LiAgSe (space group F-43m), same cell size and shape as LiAgS / MACE-MPA-0 (machine-learned potential) / K0 77 GPa
Mg2Hg4Se3Te3 (space group P3m1) / MACE-MPA-0+D3(BJ) (machine-learned potential) / K0 41 GPa
CaPbF4 (space group R-3m) / SevenNet-l3i5 (machine-learned potential) / K0 69 GPa
PTaO4 (space group Cmmm) / MACE-MPA-0+D3(BJ) (machine-learned potential) / K0 168 GPa
PtAu (space group R-3m) / RPBE / K0 180 GPa
cubic gallium arsenide / GGA-PBE / K0 61 GPa; vs measured: bulk modulus = 75.5 GPa
Na2TaNbO6 (space group R3) / MACE-MPA-0 (machine-learned potential) / K0 111 GPa
Ga2SeS (space group P-6m2) / PBE+D3(BJ) / K0 34 GPa
In4GaAs5 (space group R3m) / MACE-MPA-0 (machine-learned potential) / K0 53 GPa
InAlN2 (space group P3m1) / GGA-PBEsol / K0 162 GPa
Bi3Sb2Te5 (space group R-3m) / PET-OMAD-S (machine-learned potential) / K0 47 GPa
PbHgTe2 (space group P3m1) / SevenNet-l3i5 (machine-learned potential) / K0 25 GPa
NbNiAl2 (space group I4/mmm) / MACE-MPA-0 (machine-learned potential) (remark: doubtful: it relaxed to a cell whose proportions differ from the given one's by over 8%) / K0 146 GPa
In2AlP3 (space group P3m1) / PET-OMat-S (machine-learned potential) / K0 66 GPa
Mg2PBr (space group R3m), same cell size and shape as Mg2AsBr / PBE+D3(BJ) / K0 24 GPa
Co2PtRuSi4 (space group Pm) / PET-OMat-S (machine-learned potential) / K0 188 GPa
Sn2Zn3SeTe4 (space group Cm) / PET-MAD-S 1.6 (machine-learned potential) / K0 18 GPa
GeSi (space group Fm-3m) / r²SCAN / K0 90 GPa
LiTaRu2 (space group Fm-3m) / r²SCAN / K0 201 GPa
CsKTe (space group F-43m) / PET-OMAD-S+D3(BJ) (machine-learned potential) / K0 14 GPa
NbMo3N4 (space group C2/m) / PET-OMAD-S (machine-learned potential) / K0 327 GPa
ScIn2GaO6 (space group R3) / GGA-PBE / K0 164 GPa
cubic VFeSb / LDA / K0 205 GPa
NbAs (space group P63/mmc) / GGA-PBE / K0 154 GPa; vs measured: NbAs (tetragonal, I41md): bulk modulus = 180 GPa (high-pressure XRD)